rhombohedral RbVF6 (space group R-3m, rhombohedral)
functional: PBE
atomic volume: 17 Å3/atom

triclinic Cu3BeI5 (space group P1, triclinic)
functional: HISS
calculated HISS band gap: 3.87 eV
calculated excess of the smallest direct bandgap over the fundamental bandgap at the HISS level: 0.00 eV

hexagonal KHgAs (space group P63/mmc, hexagonal)
functional: r2SCAN
atomic volume: 30 Å3/atom
expt.: volume = 29.24 Å³/atom (diffraction)

orthorhombic Ca2VO4 (space group Pnma, orthorhombic)
functional: r2SCAN+U
atomic volume: 15 Å3/atom

CoICl (space group Cc), transition: Néel
functional: r2SCAN+U fit to orders
MFA antiferromagnetic transition temperature T_N by energy-mapping analysis: 101 K
paramagnetic Curie temperature θ_p by total-energy mapping of magnetic orders: -100 K
width of the magnon spectrum from mapping the energies of magnetic orders onto a spin model: 18 meV
magnon velocity from energy mapping: 7.1 km/s

tetragonal Tb2Ti2O5S2 (space group I4/mmm, tetragonal)
functional: PBE
remark: 4f moments left out
magnetization M: 0.0 μB/atom

orthorhombic Ni3Zn2B (space group Immm, orthorhombic)
functional: r2SCAN
theoretical density: 8.32 g/cc
ΔE vs. competing phases: 108 meV per atom
E_coh per atom: 4.01 eV atom⁻¹
density of states at the Fermi level: 0.49 per eV per atom

Li3YBi2 (space group P-3m1)
functional: r2SCAN+rVV10
atomic volume: 22 Å3/atom

monoclinic FeIn2O5H (space group C2/c, monoclinic)
functional: r2SCAN+rVV10
max. atomic moment: 3.90 μ_B
J_s: 0.00 T
energy of the lowest non-ferromagnetic order relative to the ferromagnetic state: -64 meV per magnetic atom

tetragonal lithium calcium silicate (Li2CaSiO4) (space group I-42m, tetragonal)
functional: r2SCAN+U
magnetization M: 0.0 μB/atom

tetragonal V8W5Os7 (space group P4/mmm, tetragonal)
functional: r2SCAN
theoretical density: 15.69 g/cc
E_coh per atom: 6.91 eV atom⁻¹
density of states at the Fermi level: 0.57 per eV per atom

tetragonal MnFeAsO6 (space group P-421m, tetragonal)
functional: r2SCAN+U
max. atomic moment: 3.96 μ_B
J_s: 0.00 T
energy of the lowest non-ferromagnetic order relative to the ferromagnetic state: -44.8 meV per magnetic atom

tetragonal La2MnO4 (space group I4/mmm, tetragonal)
functional: r2SCAN+rVV10
atomic volume: 14 Å3/atom

LiMnF4 (space group P21/c)
functional: PBE
max. atomic moment: 3.17 μ_B
J_s: 0.66 T
energy of the lowest non-ferromagnetic order relative to the ferromagnetic state: 0.0 meV per magnetic atom

orthorhombic MnAlSi (space group Fdd2, orthorhombic), no spin
functional: r2SCAN
atomic volume: 12 Å3/atom

UPuSe5 (space group P42mc)
functional: r2SCAN
atomic volume: 23 Å3/atom